With PBEsol, we obtain for In3Al2As5 [Cm] (-0.75% biaxial strain in the (001) plane) an atomic volume of 26 Å3/atom. With PBE, we obtain for Co3Mn3Pt2 [P4mm] (remark: not the ground state) an atomic volume of 13 Å3/atom. With r2SCAN+D3(BJ), we obtain for MoS2TaTe2 [P3m1] an atomic volume of 22 Å3/atom. Calculations on selenium [P3121] with PBEsol yield an atomic volume of 24 Å3/atom. When Se (P3121) is measured, the volume is 27.26 Å³/atom (diffraction). Calculations on rubidium magnesium fluoride [Pm-3m] with PET-OMat-S (machine-learned potential) yield an atomic volume of 14 Å3/atom. Calculations on rhombohedral B13N2 with PBEsol yield an atomic volume of 7 Å3/atom. Measurements on it find a volume of 7.00 Å³/atom (297 K, diffraction). Calculations on Rb3Ca2Cl7 [I4/mmm] (-1% biaxial strain in the (110) plane) with PBEsol yield an atomic volume of 31 Å3/atom. Calculations on BaAl2SnO6 [R32] (at 6 GPa) with PBE yield an atomic volume of 11 Å3/atom. With PBE, we obtain for IrMoO5 [Amm2] (-0.8% biaxial strain in the (001) plane) an atomic volume of 13 Å3/atom. Calculations on NiFe [Fmmm] with PBEsol yield an atomic volume of 11 Å3/atom. As measured, NiFe (P4/mmm) has a volume of 11.49 Å³/atom (diffraction). With rVV10, we obtain for Co3IrSi4 [R3] (uniaxial strain ∥ [0001]: +2%) an atomic volume of 12 Å3/atom. Calculations on Ca2TiSnO6 [P4/mmm] with PBEsol yield an atomic volume of 12 Å3/atom.